DFT results

Q: What does r²SCAN+rVV10 give for K$_4$Zr$_3$Sn$_2$S$_{10}$ (space group P$\bar{1}$, no. 2)?
A: The heat of formation is -1.50 eV/atom.

Q: What does r2SCAN give for RbBi$_3$O$_4$Cl$_2$ (space group Amm2, no. 38)?
A: The heat of formation is -1.51 eV/atom.

Q: What does r2SCAN give for Ba$_5$PdSn$_2$ (space group Fmmm, no. 69)?
A: The heat of formation is -0.66 eV/atom.

Q: What does r²SCAN+rVV10 give for PbEuTe2 (space group P4/mmm)?
A: The heat of formation is -1.23 eV/atom.

Task: estimate the r2SCAN result for PbHgF$_8$ (space group C2/m, no. 12).
Answer: heat of formation -1.48 eV/atom

Task: estimate the r2SCAN result for LaH2F (space group Fm-3m).
Answer: heat of formation -1.80 eV/atom

Measurements on NaMgH3 (Pnma) find a formation enthalpy of -145 kJ/mol (from hydrogen's equilibrium pressures).
Task: estimate the r2SCAN result for NaMgH$_3$ (space group R$\bar{3}$c, no. 167).
Answer: heat of formation -0.30 eV/atom

Task: estimate the r2SCAN result for K$_2$Ba(O$_2$)$_2$ (space group Ibam, no. 72).
Answer: heat of formation -1.53 eV/atom

Task: estimate the r2SCAN result for LiCaCuF$_6$ (space group P$\bar{3}$1c, no. 163).
Answer: heat of formation -2.89 eV/atom

Q: What does r2SCAN give for ZrHg$_3$GeTe (space group P4/nmm, no. 129)?
A: The heat of formation is -0.44 eV/atom.

Task: estimate the r2SCAN result for Hf2Co17 (space group R-3m).
Answer: heat of formation -0.07 eV/atom

Q: What does HSE06 give for defect chalcopyrite CdIn2Te4 (space group I-4)?
A: The heat of formation is -0.51 eV/atom.

Task: estimate the r2SCAN result for RbNbO$_3$ (space group I4/mmm, no. 139) (no spin).
Answer: heat of formation -2.62 eV/atom

Task: estimate the r2SCAN result for Cs₂ThI₃Cl₃ (space group P1, No. 1).
Answer: heat of formation -2.07 eV/atom

Task: estimate the r2SCAN result for LiBiO2 (space group C2/c).
Answer: heat of formation -1.55 eV/atom

Task: estimate the r²SCAN+rVV10 result for T2-MgAl$_2$C$_2$.
Answer: heat of formation -0.20 eV/atom